MoCo2Al (space group Fm-3m) | GGA-PBEsol | density of states within about 0.2 eV of the Fermi energy: 1.049 states/eV per atom | mean magnitude of the group velocity on the Fermi surface: 2.231 10⁵ m/s | spin polarization near the Fermi level: -12.94 % | largest on-site spin moment: 0.981 μ_B
dhcp lanthanum (space group P63/mmc, #194), P63/mmc before relaxation | DFT-LDA | C33: 62.16 GPa | C44: 13.68 GPa | ΔE vs. HCP: -34.31 meV/atom | Poisson's ratio (Hill): 0.271 | longitudinal wave velocity of the polycrystalline aggregate: 2.815 km/s | polycrystalline shear wave velocity: 1.578 km/s; vs experiment: Poisson's ratio = 0.28 (dhcp, 300 K), longitudinal speed of sound = 2.69 km/s, transverse speed of sound = 1540 m/s (α)
Heusler GeMnPd2, -1.5% equibiaxial strain in (001) | CHGNet 0.3.0 (machine-learned potential) | average volume per atom: 15.3 A^3/atom
ordered Sn0.2Ge0.1Si0.7 (space group R3m, #160), biaxially strained by +3% in the (0001) plane, cell otherwise fixed | GGA-PBEsol | density of states within about 0.2 eV of the Fermi energy: 0.066 states/eV per atom | elastic strain energy: 20.86 meV/atom | mean in-plane normal stress in the tension-positive convention: 4.707 GPa
Al3AsP2 (space group P3m1, #156) | DFT-LDA | bulk modulus B_0: 84 GPa
NiAu (space group P4/mmm), spins alternating (110) planes | GGA-PBE (remark: doubtful) | density of states within about 0.4 eV of the Fermi energy: 1.133 states/eV per atom
ordered Sn0.2Si0.8C (space group I-4, #82) | GFN1-xTB (tight binding) (remark: doubtful) | average electron effective mass: 0.44 m₀
LiFePO4 (space group Pnma), +0.5% uniaxial strain along [100] | GGA-PBEsol (remark: not the ground state) | largest on-site spin moment: 3.584 μ_B | elastic strain energy: 0.035 meV/atom | longitudinal stress in uniaxial tension (+) or compression (−): 0.548 GPa; vs experiment: unstrained LiFePO4 (Pnma): ordered moment = 4.09 μB (for Fe)
HgTe (space group F-43m) | GGA-PBEsol | crystallographic density D_x: 7.887 g/cm3 | mean nearest-neighbor separation: 2.821 Å | lattice parameter a: 6.514 Å | avg. NN distance at the Hg site (4 neighbors): 2.821 Å; vs experiment: density = 8.17 g/cm³, a = 6.429 Å (sphalerite, 298 K)
Al2MnPt4Ru (space group R-3m, #166) | GGA-PBEsol (remark: doubtful) | density of states within about 0.2 eV of the Fermi energy: 0.824 states/eV per atom | spin polarization near the Fermi level: 14.61 % | largest on-site spin moment: 3.571 μ_B
FeNi4Pd2Pt (space group Pmm2, #25) | PET-OMat-S (machine-learned potential) (remark: without LO-TO splitting) | top zone-centre optical mode: 263 1/cm
2H-tin disulfide (space group P-3m1, #164), biaxially strained by +1.6% in the (0001) plane, cell otherwise fixed | PBE+D3(BJ) | lowest optical phonon frequency at Γ (imaginary shown as negative): 193.1 1/cm | average electronic part of the relative permittivity: 8.039; vs experiment: unstrained SnS2 (P-3m1): electronic permittivity = 5.7 (along c, infrared reflectivity)
InScO3 (space group C2/m) | MACE-MPA-0 (machine-learned potential) | formation energy: -2.65 eV atom⁻¹
chalcopyrite silver gallium selenide (space group I-42d, #122), under uniaxial strain of -1.6% in the [100] direction | PBE0@PBE | computed min. direct gap: 1.910 eV; vs experiment: unstrained AgGaSe2 (I-42d): band gap = 1.83 eV (direct)
CdZnTe2 (space group R3m), -2% biaxial strain in the (0001) plane | bond-order (force field) | average volume per atom: 29.9 A^3/atom
O2SnZn (space group P4mm, #99) | PBE+D3 (remark: doubtful) | directionally averaged hole effective mass (harmonic mean): 1.095 m₀